Calculated properties

We ran MACE-MPA-0 (machine-learned potential) on tetragonal PtCoRu2Si8 [P4mm, no. 99] and found that its formation energy is -0.38 eV per atom.
We ran HSE06@PBE on HgSO4 [F-43m] and found that its calculated smallest direct gap is 3.735 eV.
We ran GGA-PBEsol on orthorhombic TiSnPb2S6 [Amm2, no. 38] and found that its formation energy is -0.57 eV per atom.
We ran GGA-PBE on tetragonal ScSi2TaO8 [I-4m2, no. 119] (+2% [001] uniaxial strain) and found that its hole mass (harmonic mean over directions) is 2.368 m_e, its energy relative to the unstrained cell is 4.863 meV/atom and its uniaxial stress, positive in tension is 7.084 GPa.
When SnGeSe2 [Cmc21] (+2.4% biaxial strain in the (100) plane, other dimensions held) is calculated with HSE06@PBE, the calculated smallest direct gap is 0.561 eV.
When orthorhombic VMo [Cmmm, no. 65] is calculated with MACE-MPA-0 (machine-learned potential), the volume is 14.7 Å³ per atom.
When BaSrNI [R3m] is calculated with GGA-PBEsol, the static dielectric constant is 20.0.
As measured, Cu (Fm-3m) has a volume of 11.60 Å³/atom (diffraction). We ran rSCAN on face-centered cubic Cu and found that its volume is 11.5 Å³ per atom.